Calculated properties

[r²SCAN] pyrite-type ZnSe2 (Pa-3, No. 205): volume = 20.9 Å³/atom
[r²SCAN] orthorhombic Ti4MnInGaAl (Pmmm, No. 47): volume = 16.8 Å³/atom
[r²SCAN] orthorhombic GaGe2As (Pmn2_1, No. 31): volume = 22.9 Å³/atom
[r²SCAN] orthorhombic TiMo4Ga2 (Pmmm, No. 47): volume = 15.1 Å³/atom
[HSE] orthorhombic BaCaRe2O6 (Pmc2_1, No. 26): volume = 12.5 Å³/atom
[r²SCAN] NaTaWN4 (P-1): volume = 13.3 Å³/atom
[r²SCAN] A15 Ti3Au: volume = 16.5 Å³/atom; vs measured: volume 16.54 Å³/atom (diffraction)
[r²SCAN+U] orthorhombic MnGeSiO6 (Pmn2_1, No. 31): volume = 8.8 Å³/atom